DFT results

Crystal & Space group & Case & observed & Method & Remark & Calculated energy band gap [eV] \\
\hline
IrCoNiSi$_{6}$ & I4mm & pressurized to 6 GPa & - & PBEsol & - & 0.0 \\
In2GaAlO6 & R3 & +0.75% shear strain between [1-100] and [0001] & - & PBE & - & 1.9 \\
SnI2 & - & sheet, on the lattice of PbI2 & - & HSE06 & - & 2.7 \\
Pd4Se & P-421c & - & band gap = 0 eV (a metal, no gap) & LDA (VWN) & - & 0.0 \\
WVS2Te2 & P3m1 & +4.5% biaxial strain in the (0001) plane & - & HSE03 & - & 0.0 \\
ordered Hf$_{0.5}$Zr$_{0.5}$NF & P-4m2 & - & - & GLLB-SC & - & 6.2 \\
ZrPtS$_{4}$ & P2/m & uniaxial [001] strain of +3%, laterally clamped & - & PBE+D3(BJ) & - & 0.6 \\
B3 aluminium phosphide & - & - & band gap = 2.45 eV (300 K, indirect absorption edge) & PBE+SOC & - & 1.6 \\
SnO2 & P63mc & - & SnO2 (P42/mnm): band gap = 3.5 eV (n-type electrode) & LDA & - & 1.9 \\
TiMoSr$_{2}$O$_{6}$ & P4/mmm & - & - & PBE & - & 0.0 \\
β-SnS & Cmcm & +0.8% uniaxial strain along [001] & unstrained SnS (alpha-SnS, orthorhombic Pnma): band gap = 1.05 eV & LDA & doubtful & 0.3 \\
InAlO$_{3}$ & I4/mcm & lattice fixed to that of YAlO$_{3}$ & - & HSE06@PBE & - & 1.7 \\
AuInSn$_{3}$ & Cc & uniaxially strained by -0.5% along [001] & - & r2SCAN & - & 0.0 \\
Hf1 O6 Ru1 Sr2 & P4/mmm & -1.6% biaxial strain in the (100) plane & - & PBE & - & 0.0 \\
MnTi$_{2}$O$_{4}$ & Fd-3m & - & - & PBEsol & - & 0.0 \\
K2CaC2O6 & R-3m & -1% biaxial strain in the (10-10) plane & - & PBEsol & - & 4.4 \\
HfS2 & P-3m1 & on the lattice of HfSe2 & unstrained HfS2 (1T octahedral layered, P-3m1): band gap = 1.96 eV & optB88-vdW & - & 1.5 \\
PtPd$_{2}$NiSi$_{2}$ & P-4m2 & (100) biaxial strain, ε = -0.75% & - & r2SCAN & - & 0.0 \\
rutile germania & - & (100) biaxial strain, ε = +1% & unstrained GeO2 (rutile, P42/mnm): band gap = 4.68 eV (10 K, optical absorption) & MS2 & - & 1.3 \\
TaSSe & P-3m1 & P-3m1 order with 25% unlike pairs & TaSSe (phase not stated): band gap = 0 eV (a metal, no gap) & RPBE & - & 0.0 \\
TaNbO5 & Pm & - & - & HSE06@PBE & - & 3.6 \\
Au$_{2}$CuSn$_{3}$ & R-3c & pressurized to 4.5 GPa & - & RPBE & - & 0.0 \\
AlInN2 & Cmmm & on the lattice of ScInN2 & Al0.5In0.5N (alloy, wurtzite, P63mc): optical gap = 2.56 eV (film, sputtered on sapphire, degenerate n-type 10^20-10^21 cm-3, Burstein-Moss shifted) & LAK & - & 1.4 \\
cadmium(II) chloride & R-3m & shear strain of +1.5% between the [0001] and [1-100] directions & unstrained CdCl2 (R-3m): band gap = 6.4 eV (single crystal, near-normal-incidence reflectance) & HSE06@PBE & - & 4.7 \\
ordered K$_{0.5}$Na$_{0.5}$HTe & Pm & - & - & PBEsol & - & 2.1 \\
MoPtNiAl$_{3}$ & Amm2 & uniaxial [100] strain of +2.4%, laterally clamped & - & r2SCAN & - & 0.0 \\
BZrN$_{2}$Cl & I-4m2 & - & - & PBEsol & - & 2.6 \\
ordered K$_{0.5}$Na$_{0.5}$H & P4/mmm & shear strain of +3% between the [110] and [001] directions & - & HSE06@PBE & - & 3.5 \\
SnSi$_{2}$O$_{6}$ & C222 & pressurized to 5 GPa & - & PBE+D3(BJ) & - & 3.4 \\
beta-GaAlO3 & C2/m & +2.4% biaxial strain in the (010) plane & GaAlO3 (alloy, R-3c): band gap = 6.45 eV (film, XPS energy-loss onset) & PBE & - & 2.6 \\
CsSrAl$_{7}$Ge & P4mm & - & - & PBEsol & - & 0.0 \\
CsPbBr3 & I4/mcm & - & - & HSE06@PBE & doubtful: the k-mesh, or the interpolation on it, may be too coarse & 2.5 \\